First-principles data

We ran RPA@r2SCAN on AgCu (R-3m, #166) and found that its formation enthalpy is 0.1 eV atom⁻¹.
When ordered KYSe$_{0.5}$S$_{1.5}$ (Cm, #8) is calculated with HSE06 (remark: doubtful: it includes the strain energy of another functional's geometry), the energy relative to the composition-weighted average of KYS$_2$ and KYSe$_2$ in their P-3m1 forms is 4.749 meV per atom.
When SnW$_2$Se$_6$ (C2/m, #12) is calculated with rVV10, the average distance from the W site to its 6 nearest neighbors is 2.624 Å.
When VW$_2$C$_2$N (Amm2, #38) is calculated with PBEsol, the compression modulus is 382 GPa.
When Mg2ZnO3 (P3m1) is calculated with r2SCAN, the lattice parameter a is 3.267 Å, the c is 15.32 Å, the density ρ is 3.799 g/cm3, the ⟨d$_{NN}$⟩ is 1.971 Å, the shortest Mg–neighbor distance in the first coordination shell is 1.960 Å and the first-shell Mg bond distance (max.) is 1.985 Å.
When ordered Ge$_{0.125}$Si$_{0.875}$ (Pmm2, #25) (ε_[001] = +2%, uniaxial) is calculated with PBEsol, the ΔE vs. the undeformed cell is 3.002 meV per atom and the uniaxial stress (+ tensile, − compressive) is 2.406 GPa.
When AuGaSeS (C2, #5) is calculated with SevenNet-l3i5 (machine-learned potential), the volume is 26 Å³/atom.
When Ag2Ga2GeO6 (C2/m) (at 9 GPa) is calculated with OFR2, the volume is 12 Å³/atom.
When PbCaF4 (P4/mmm) is calculated with WC, the calculated lowest direct band-gap energy E$_{dir}$ is 4.713 eV.
When Cu2TeBr6 (R-3) (-2.4% uniaxial strain along [1-100]) is calculated with HSE06+D3, the ⟨d$_{NN}$⟩ is 2.409 Å, the shortest Te–neighbor distance in the first coordination shell is 2.716 Å and the first-shell Te bond distance (max.) is 2.728 Å.
We ran WC on TiPtSi (F-43m, #216) (+1% equibiaxial strain in (001)) and found that its calculated lowest direct band-gap energy E$_{dir}$ is 1.622 eV.
When CuAl$_4$Si (R-3m, #166) is calculated with HSE06 (remark: doubtful: it includes the strain energy of another functional's geometry), the formation enthalpy is 0.0 eV atom⁻¹.
We ran HSE12s on TaGeAs (P3$_2$12, #153) and found that its volume is 16 Å³/atom.
We ran r2SCAN on Mg2Cd3S5 (R-3m) (remark: without LO-TO splitting) and found that its highest phonon wavenumber at q = 0 (without LO–TO splitting) is 361 1/cm.
Experiment gives unstrained BP (F-43m) a volume of 11.77 Å³/atom (diffraction). When zinc-blende BP (F-43m) (-3.6% biaxial strain in the (111) plane) is calculated with PBEsol, the volume is 11 Å³/atom.
We ran PBEsol on Nb$_2$Mo (Cmcm, #63) and found that its lowest optical-branch frequency at the BZ center (negative for an imaginary mode) is 133.9 1/cm.
When TaTi3C2N2 (P4/mmm) is calculated with PBEsol, the elastic stiffness constant C$_{33}$ is 669.0 GPa, the elastic stiffness constant C$_{44}$ is 188.4 GPa, the Poisson's ratio from the Hill-averaged bulk and shear moduli is 0.213, the isotropic aggregate V$_P$ is 8.657 km s⁻¹, the transverse wave speed c$_T$ in a polycrystalline solid is 5.226 km s⁻¹ and the Debye temperature derived from elastic moduli is 801.1 K.
When Ti$_2$GeAsTe$_2$ (P-4m2, #115) is calculated with SCAN+rVV10, the calculated band gap E$_g$ is 0.0 eV.
We ran HSE06 on ordered PbSe$_{0.25}$Te$_{0.75}$ (P4/mmm, #123) and found that its volume is 33 Å³/atom.
We ran HSEsol on Ti3Fe2Zn (P4/mmm) (at 5 GPa) (remark: without LO-TO splitting) and found that its highest phonon wavenumber at q = 0 (without LO–TO splitting) is 390 1/cm.
When Hf$_2$PtSe$_6$ (P-3m1, #164) is calculated with r2SCAN+D3(BJ), the volume is 24 Å³/atom.
When In$_2$TeS$_4$ (I4/m, #87) is calculated with HSE06, the calculated band gap E$_g$ is 2.4 eV.
When ordered Mg$_{0.75}$Zn$_{0.25}$Se (R-3m, #166) is calculated with HSE06, the calculated band gap E$_g$ is 1.8 eV.
We ran BEEF-vdW on FrNiH (Cmcm) (remark: without LO-TO splitting) and found that its highest phonon wavenumber at q = 0 (without LO–TO splitting) is 1390 1/cm.
We ran r2SCAN on Li$_2$BaGeSe$_2$S$_2$ (Fmm2, #42) and found that its formation enthalpy is -1.4 eV atom⁻¹.
When Ru2Rh3Al5 (P4/mmm) is calculated with optB86b-vdW, the electronic density of states near the Fermi level (within about 0.2 eV) is 0.325 states/eV per atom.
We ran MACE-MPA-0+D3(BJ) (machine-learned potential) on KNa$_4$CuO$_2$Se (P4/mmm, #123) and found that its formation enthalpy is -1.2 eV atom⁻¹.
We ran r2SCAN on ordered Mg$_{0.4}$Hg$_{0.2}$Zn$_{0.4}$O (R3m, #160) and found that its lowest optical-branch frequency at the BZ center (negative for an imaginary mode) is 19.61 1/cm.
Experimentally, Cu2ZnSiS4 (Pmn21) has a band gap of 3.04 eV (orthorhombic, wurtzite-derived). We ran GW (G0W0@r2SCAN) on wurtz-stannite Cu$_2$ZnSiS$_4$ and found that its calculated band gap E$_g$ is 2.3 eV.
When Zr$_2$SbS (R3m, #160) is calculated with PBEsol, the intrinsic resistivity at 300 K is 30 μΩ cm.
We ran MS0 on ScGaO$_3$ (R-3c, #167) and found that its formation enthalpy is -2.7 eV atom⁻¹.
When KTlLi$_4$Nb$_2$S$_8$ (Pm, #6) is calculated with PBEsol (remark: doubtful), the average electron effective mass is 1.89 m_0.